Simulation summary

1. rhombohedral Zr₂Si₃C₅ (space group R3m, no. 160): GGA-PBEsol (remark: doubtful) me* 1.16 m₀
2. monoclinic ordered In₀.₂₅Ga₀.₇₅P (space group Cm, no. 8): GGA-PBE me* 0.08 m₀
3. rhombohedral SnCdMgGeO₆ (space group R3, no. 146), biaxially strained by -1.5% in the (0001) plane: GGA-PBEsol me* 0.24 m₀
4. orthorhombic W₂TeO₉ (space group Cmmm, no. 65), shear strain of +1.5% between the [001] and [010] directions: GGA-PBE (remark: doubtful) me* 0.26 m₀
5. orthorhombic CsPbBr3 (space group Pnma): GGA-PBE (remark: doubtful: the result may have an error that comes from the set-up or the analysis) me* 0.68 m₀
6. orthorhombic ZnSiO₃ (space group Ibam, no. 72), [001] axis strained by +2.4%, remaining dimensions unchanged: GGA-PBE me* 0.44 m₀
7. In2GaAl2N5 (space group R3m): LDA me* 0.15 m₀
8. rhombohedral HfPbSc₂O₆ (space group R3̄, no. 148), 3 GPa: r2SCAN+SOC me* 1.29 m₀
9. orthorhombic ScB₂N₃ (space group Fmm2, no. 42): rVV10 me* 0.56 m₀
10. monoclinic WSnNa₆O₈ (space group P2, no. 3): GGA-PBEsol (remark: doubtful) me* 0.96 m₀
11. monoclinic TaBiPb₂S₆ (space group C2/m, no. 12): RPBE me* 0.27 m₀
12. SnGeSSe (space group Pmc21), -1% biaxial strain in the (001) plane: rev-vdW-DF2 me* 0.30 m₀
13. cubic Rb₂SiF₆ (space group Fm3̄m, no. 225): GGA-PBEsol me* 0.53 m₀
14. monoclinic Al₃GaAsSb₃ (space group Cm, no. 8), +2% (100) biaxial strain, out-of-plane dimension fixed: GLLB-SC me* 0.07 m₀
15. trigonal ZnCdSeTe (space group P3m1, no. 156), biaxially strained by +1.5% in the (112̄0) plane: GGA-PBE me* 0.07 m₀
16. orthorhombic Ta₂O₅ (space group Cmmm, no. 65), biaxially strained by +1.5% in the (001) plane: RPBE (remark: doubtful) me* 0.41 m₀
17. rhombohedral ordered Sn₀.₂Si₀.₈C (space group R3m, no. 160), +1.5% (101̄0) biaxial strain, out-of-plane dimension fixed: GGA-PBEsol me* 0.37 m₀
18. monoclinic SbTaBr₈ (space group P2/m, no. 10): LDA me* 0.48 m₀
19. WMo3S6Se2 (space group Cm), at 4 GPa: r2SCAN+D3(BJ) (remark: doubtful) me* 0.52 m₀
20. orthorhombic ordered SnS₁.₅Se₀.₅ (space group Imm2, no. 44), uniaxial [100] strain of -1.2%: vdW-DF me* 0.41 m₀
21. orthorhombic TiZrBa₂O₆ (space group Amm2, no. 38), +3% (001) biaxial strain, out-of-plane dimension fixed: GGA-PBEsol me* 1.09 m₀
22. Cd2SnGeO6 (space group R3), +0.5% biaxial strain in the (0001) plane: GGA-PBE me* 0.14 m₀
23. trigonal InBN₂ (space group P3m1, no. 156): GGA-PBEsol me* 0.17 m₀
24. rhombohedral MoSnNa₂O₆ (space group R3̄, no. 148): GGA-PBEsol me* 0.78 m₀
25. orthorhombic Zr₂Pb₄Sb₂O₁₃ (space group Imm2, no. 44), 6 GPa: GLLB-SC me* 0.38 m₀
26. orthorhombic Cd₄PbSe₅ (space group Imm2, no. 44): GGA-PBE me* 0.84 m₀
27. rhombohedral TiHfScCuO₆ (space group R3, no. 146): r²SCAN (remark: doubtful) me* 3.06 m₀
28. CdZn5S6 (space group R3m), +1% uniaxial strain along [0001]: GGA-PBEsol me* 0.16 m₀
29. monoclinic SnSi₅Ge₆ (space group Cm, no. 8), [010] axis strained by +1%, remaining dimensions unchanged: GGA-PBEsol me* 0.28 m₀
30. 3R-MoSe₂, biaxially strained by -1.5% in the (0001) plane: LDA (VWN) me* 0.48 m₀ [expt.: MoSe2 (1H monolayer, P63/mmc): electron mass 0.8 m_e (monolayer, temperature dependence of Shubnikov-de Haas oscillation amplitude)]
31. trigonal Ga₂InBN₄ (space group P3m1, no. 156), 8 GPa: rev-vdW-DF2 me* 0.21 m₀
32. orthorhombic Ti₂SnSrO₆ (space group Amm2, no. 38): r²SCAN me* 0.90 m₀